Computed values

[HSE] MoV2SrO8 (C2/m, no. 12), ε_biax = -0.75% in the (010) plane: magnetic moment per atom = 0.17 μB per atom
[r²SCAN] AgCaAs (I41md, no. 109): vt (polycrystal) = 1.665 km/s, Debye temperature (elastic) = 195.8 K [expt.: AgCaAs (P-62m): Debye temperature 278 K (single crystal, calorimetric, low-temperature Cp/T fit with T^3 and T^5 terms)]